Computed values

According to GGA-PBEsol, VMoSi3Ge [Cm] (+3% biaxial strain in the (100) plane) has an average volume per atom of 14.0 Å³ per atom.
According to r²SCAN+SOC, Ni2PtAg3Bi6 [#148] has an average volume per atom of 23.3 Å³ per atom.
According to GAM, HfPt2Ni [#123] has an average volume per atom of 15.4 Å³ per atom.
According to r²SCAN, MgO (magnesium oxide) (uniaxial strain ∥ [110]: +0.8%) has an average volume per atom of 9.3 Å³ per atom. Experiment gives unstrained MgO (Fm-3m) a volume of 9.35 Å³/atom (300 K, diffraction).
According to PET-MAD-S 1.6 (machine-learned potential), WVCSi [#25] has an average volume per atom of 12.5 Å³ per atom.
At the BEEF-vdW level, CdZn2HgSeTe3 [Cm] (+2% biaxial strain in the (001) plane) shows an average volume per atom of 32.7 Å³ per atom.
According to HSE, stannite copper zinc germanium selenide (-1% (001) biaxial strain) has an average volume per atom of 21.9 Å³ per atom. In experiments on unstrained Cu2ZnGeSe4 (I-42m), the volume is 21.73 Å³/atom (diffraction).
According to AM05, AlCu [P6/mmm] has an average volume per atom of 14.8 Å³ per atom. Experimentally, AlCu (C2/m) has a volume of 14.03 Å³/atom (diffraction).
At the HSE level, CdS (cadmium sulfide) [#136] shows an average volume per atom of 26.8 Å³ per atom. Experimentally, CdS (F-43m) has a volume of 24.81 Å³/atom (diffraction).
According to r²SCAN, LaSi2NbO8 [I-4m2] has an average volume per atom of 11.9 Å³ per atom.
According to HSE, BGe2P [#122] has an average volume per atom of 16.7 Å³ per atom.
According to CHGNet 0.3.0+D3(BJ) (machine-learned potential), TaNO [C2/m] (-0.8% biaxial strain in the (001) plane) has an average volume per atom of 13.4 Å³ per atom. As measured, unstrained TaNO (C2/m) has a volume of 13.51 Å³/atom (diffraction).
At the r²SCAN level, Li2AlO2F [#164] shows an average volume per atom of 7.9 Å³ per atom.
At the optPBE-vdW level, metacinnabar (mercury sulfide) (+1% (001) biaxial strain) shows an average volume per atom of 27.6 Å³ per atom. When unstrained HgS (F-43m) is measured, the volume is 25.05 Å³/atom (diffraction).
According to PET-OMat-S (machine-learned potential), Mg2Sc2MoWO8 [#12] (remark: not the ground state; doubtful: it relaxed to a cell whose proportions differ from the given one's by over 8%) has an average volume per atom of 12.5 Å³ per atom.
According to GGA-PBEsol, LiZrIn6 [#123] has an average volume per atom of 21.8 Å³ per atom.
According to LDA, Si2SeS2 [Cc] has an average volume per atom of 26.1 Å³ per atom.
At the r²SCAN level, CuNiO2 [C2/m] (-0.5% biaxial strain in the (001) plane) (remark: doubtful) shows an average volume per atom of 9.5 Å³ per atom.
According to vdW-DF2, HgGeSe [Pmn21] (remark: doubtful: it relaxed to a cell whose proportions differ from the given one's by over 8%) has an average volume per atom of 33.9 Å³ per atom.
According to GGA-PBEsol, SiSn [#186] has an average volume per atom of 26.9 Å³ per atom.
According to r²SCAN, MgY2Co2 [#71] (pressure: 1.5 GPa) has an average volume per atom of 19.2 Å³ per atom.
At the PBEsol+D3 level, Na2SiGeH6 [#6] shows an average volume per atom of 12.0 Å³ per atom.
At the rev-vdW-DF2 level, Bi2S2Se [#166] (uniaxial strain ∥ [1-100]: +1.6%) shows an average volume per atom of 27.6 Å³ per atom.
According to r²SCAN, YCu3AgZn2 [#42] has an average volume per atom of 15.4 Å³ per atom.
At the WC level, Li2TiF6 (lithium hexafluorotitanate) [#162] shows an average volume per atom of 10.2 Å³ per atom. In experiments on Li2TiF6 (P42/mnm), the volume is 10.64 Å³/atom (diffraction).
According to CAM-B3LYP, Mg2STe [P3m1] (+1.5% biaxial strain in the (0001) plane) has an average volume per atom of 28.3 Å³ per atom.
According to r²SCAN, CdHg3Se3Te [#8] has an average volume per atom of 30.9 Å³ per atom.
According to r²SCAN, BaCa2SeO6 [R-3] (-1% biaxial strain in the (0001) plane) has an average volume per atom of 14.0 Å³ per atom.
At the optB88-vdW level, Ir2RhCu [P4mm] shows an average volume per atom of 13.9 Å³ per atom.
At the rVV10 level, LuScTe2BrCl [Pmm2] (-3% biaxial strain in the (001) plane) shows an average volume per atom of 30.1 Å³ per atom.
At the r²SCAN-L level, TiNbAl6 [#65] shows an average volume per atom of 15.6 Å³ per atom.
According to r²SCAN, Hf2Ru [#164] has an average volume per atom of 18.3 Å³ per atom.